Computed values

Calculations on 6H-Ba4O9Ta2 (P6_3/m, No. 176) ((0001) biaxial strain, ε = +2.4%) with PBEsol yield a volume of 17.7 Å³/atom. Experimentally, unstrained Ba4O9Ta2 (P63/m) has a volume of 17.83 Å³/atom (diffraction). With PBEsol, we obtain for MgZn3O4 (P3m1) (+2% biaxial strain in the (0001) plane) a volume of 12.1 Å³/atom. With PBE, we obtain for rhombohedral O3PrTi (R-3c, No. 167) ((0001) biaxial strain, ε = -1%) a volume of 12.1 Å³/atom. With PBEsol, we obtain for monoclinic HgMnTe2 (Cm, No. 8) a volume of 31.6 Å³/atom. Calculations on tetragonal Ge3Si2Sn (I-4m2, No. 119) with WC yield a volume of 23.9 Å³/atom. Calculations on BeCdNBr (P3m1) (at 5 GPa) with PBE yield a volume of 17.7 Å³/atom. Calculations on trigonal Co2IrNi (P3m1, No. 156) with PBE yield a volume of 12.1 Å³/atom. Calculations on orthorhombic AuNi2 (Immm, No. 71) with MACE-MPA-0 (machine-learned potential) yield a volume of 13.3 Å³/atom. With PBEsol, we obtain for orthorhombic O9Pb3Ti2Zr (Pmm2, No. 25) ((001) biaxial strain, ε = -0.5%) a volume of 13.3 Å³/atom. With PET-OMAD-S (machine-learned potential), we obtain for HfNb2N3 (P4/mmm) (at 1.5 GPa) a volume of 10.8 Å³/atom. With GFN1-xTB (tight binding), we obtain for monoclinic ordered Sn0.5Ge0.5 (Cm, No. 8) ((001) biaxial strain, ε = +1%) a volume of 20.8 Å³/atom. Calculations on rhombohedral F2H2InLi (R3m, No. 160) with PET-OMAD-S (machine-learned potential) yield a volume of 11.1 Å³/atom. Calculations on NaLiO (P63/mmc) with MACE-MPA-0 (machine-learned potential) yield a volume of 11.0 Å³/atom. Calculations on B2 RhTi with PBEsol yield a volume of 14.5 Å³/atom. As measured, RhTi (P4/mmm) has a volume of 14.60 Å³/atom (diffraction). Calculations on SrCuP (P63/mmc) with r²SCAN yield a volume of 20.7 Å³/atom. With rev-vdW-DF2, we obtain for AlBAs2 (Cmm2) a volume of 22.7 Å³/atom.